Calculated properties

Compound & Symmetry & System & Method & Calculated band gap [eV] & lab value \\
\hline
gallium mononitride & - & - & HSE06 & 3.42 & band gap = 3.5 eV (wurtzite) \\
GeZr3O8 & I4/mmm & - & r2SCAN & 0.29 & - \\
Nb2TaN3 & P-6m2 & - & PBEsol & 0.00 & - \\
InScAl2Se6 & Cm & - & PBEsol & 1.00 & - \\
Bi2Te2Se & - & two-dimensional structure, +0.75% equibiaxial in-plane strain & r2SCAN & 1.07 & - \\
Mn6AlGaC2 & Fm-3m & - & optB88-vdW & 0.00 & - \\
GaAl3N4 & Pm & Pm ordering, 42% unlike pairs & GLLB-SC & 5.50 & GaAl3N4 (alloy, P63mc): band gap = 5.2 eV (film, doped, 295 K, photoluminescence) \\
3C-SiC & F-43m & - & HSE06 & 2.26 & band gap = 2.3 eV (β, sphalerite, 298 K) \\
hafnium(IV) silicate & P2_1 & ε_biax = -2% in the (001) plane & B3LYP+D3(BJ) & 6.59 & unstrained HfSiO4 (amorphous): band gap = 6.0 eV \\
Al2PSb & P3m1 & under uniaxial strain of -1% in the [11-20] direction & r2SCAN & 0.71 & - \\
TiMo2Ni9 & R3m & +0.5% uniaxial strain along [0001] & PBE & 0.00 & - \\
HfW2MoN4 & P-3m1 & -1.2% biaxial strain in the (11-20) plane & PBEsol & 0.00 & - \\
ZrPtS4 & P2/m & -4.5% uniaxial strain along [010] & PBE0@PBE & 1.88 & - \\
chalcopyrite CGSe & - & ε_biax = +1.5% in the (001) plane & GLLB-SC & 1.03 & unstrained CuGaSe2 (chalcopyrite, I-42d): band gap = 1.7 eV \\
W2MoS6 & - & sheet, +4.8% uniaxial strain along a shortest lattice vector & HSE03 & 1.91 & - \\
MgZnSi2N4 & Pc & - & HSE06@PBE & 5.01 & - \\
TiTaRu2 & Fm-3m & constrained to the TiTaMo2 lattice & PBE & 0.00 & - \\
Ruddlesden-Popper distrontium stannate & I4/mmm & ε_biax = +0.75% in the (001) plane & LDA (VWN) & 2.36 & unstrained Sr2SnO4 (Cmce): optical gap = 4.6 eV (roughly, at an unstated temperature, by optical absorption) \\
thorium oxide selenide & P4/nmm & - & WC & 0.60 & band gap = 1.65 eV (single crystal, single-crystal optical absorption) \\
CdZnIn4O8 & F-43m & - & HSE06@PBE & 2.58 & - \\
InGa5P3As3 & Cm & ε_biax = -1.5% in the (001) plane & GW (G0W0 from PBE) & 1.44 & - \\
In3Ga3N4As2 & P3m1 & - & LDA+SOC & 0.00 & - \\
Ge2SbGaTe5 & P3m1 & P3m1 ordering, 20% unlike pairs & PBE & 0.00 & - \\
NaLiBi2O6 & R3 & - & PBEsol & 0.67 & - \\